First-principles data

With LDA, we obtain for neutral antisite Ge on the Sn sublattice (site 2 of 2) in SnGeTe2 in Pm (32-atom supercell, elemental reference states) (remark: doubtful: it includes the strain energy of another functional's geometry) a defect formation energy of 0.38 eV.
With HSE06, we obtain for the (11-20) surface plane of Ta4Mo3 in R3m (11.3 Å slab) an average DOS within approximately ±0.2 eV of the Fermi level of 0.678 states/eV per atom.
With HSE06+D3(BJ), we obtain for Te substituting for I in AlSeI in C2/m (1 in 12) (remark: doubtful) a calculated largest Eg near the Fermi energy of 1.456 eV.
Calculations on Hf2ZrS4Se2 in C2 with r2SCAN+D3(BJ) yield a volume of 23.6 Å^3/atom.
With r2SCAN+rVV10, we obtain for Si substituting for O in CuO in P42/mmc (1 in 16) a ΔE_sub of 3.12 eV.
With r2SCAN+rVV10, we obtain for Si at the Ge position (5-fold site) in Fe2Ge3 in P-4c2 (site fraction 1/24) a calculated largest Eg near the Fermi energy of 0.296 eV and a calculated HOMO-LUMO gap of 0.296 eV.
Calculations on the (010) surface plane of Ir7Rh3 in C2/m (7.6 Å slab) with r2SCAN yield an average DOS within approximately ±0.2 eV of the Fermi level of 1.542 states/eV per atom.
With LDA, we obtain for neutral antisite Mg on the Zn sublattice in Mg2CoZn3 in R-3m (24-atom simulation cell) an average DOS within approximately ±0.4 eV of the Fermi level of 0.470 states/eV per atom.
With DSH, we obtain for Fe at the W position in Ba2WO5 in Pnma (site fraction 1/4) (remark: doubtful) a calculated largest Eg near the Fermi energy of 2.907 eV. Measurements on undoped Ba2WO5 (Pnma) find a band gap of 3.9 eV (powder, UV-vis diffuse reflectance).
With HSE06, we obtain for Sb at the W position in WCrO4 in Cmmm (site fraction 1/4) (remark: not the ground state; doubtful: the cells may be in different spin or electronic states, so their differences needn't come from the stated change) a ΔE_sub of 1.51 eV.
With HSE12, we obtain for a (11-20) slab of LaY4Al2 (roughly 8 angstroms thick, using the ordered phase's crystallographic axes, outermost aluminum atoms replaced by gallium) a work function Φ of 3.41 eV.
Calculations on the (10-10) surface plane of Sc3PtZn3Si2 in P-62m (5.6 Å slab) with r2SCAN+SOC yield an average DOS within approximately ±0.2 eV of the Fermi level of 0.401 states/eV per atom.
With r2SCAN, we obtain for Sn at the Ga position (site 2 of 3) in Ca2Au3Ga4Al in C222 (site fraction 1/12) a ΔE_sub of 0.29 eV.
Calculations on a neutral Pd vacancy (next to 6 In and 6 Pd) in Pd2In in C2/m (36-atom cell) with PBEsol yield an average DOS within approximately ±0.4 eV of the Fermi level of 0.347 states/eV per atom.
Calculations on a neutral Sn-on-S antisite (next to 3 Ge and 3 Sn) in SnGe2SSe2 in P3m1 (36-atom cell, from the pure elements) with PBEsol (remark: doubtful: it relaxed to a cell whose proportions differ from the given one's by over 8%) yield a defect formation energy of 1.93 eV.
With r2SCAN, we obtain for a (100) slab of W3Al8 (~13 Å slab cut parallel to the {320} planes of the tetragonal parent structure) an average DOS within approximately ±0.2 eV of the Fermi level of 0.437 states/eV per atom.
Calculations on a neutral W monovacancy in SrCa2WN4 in Pmn21 (32-atom supercell, elemental reference states) with MACE-MPA-0 (machine-learned potential) yield a defect formation energy of 7.64 eV.
With PBEsol+DMFT, we obtain for MnSnNi6 in Fm-3m a calculated bandgap of 0.00 eV.
Calculations on the (110) surface plane of TaN in I41md (9.2 Å slab) with PET-MAD-S 1.6 (machine-learned potential) yield a γ_surf of 3.08 J/m^2.
With r2SCAN+SOC, we obtain for a neutral Ge vacancy in LaZnRhGe2 in I-4m2 (25-atom cell) an average DOS within approximately ±0.4 eV of the Fermi level of 0.542 states/eV per atom.
Calculations on RuSbAs in P21/c with TM (remark: doubtful: the gap is so narrow that the bands may be inverted) yield an orientationally averaged effective hole mass (harmonic average) of 0.531 m_0.
Calculations on a freestanding sheet of 1T-PdSe2 in P-3m1 (layer count 3) with r2SCAN+D3(BJ) yield an average DOS within approximately ±0.2 eV of the Fermi level of 0.385 states/eV per atom.
With HISS, we obtain for the (100) surface plane of CuAsSe2 in Pna21 (11.4 Å slab) (remark: doubtful: the cell's symmetry or starting geometry may have kept it from a lower structure) a calculated bandgap of 0.82 eV.
With HSE06, we obtain for CdHgZnSe3 in Cm a calculated bandgap of 1.04 eV.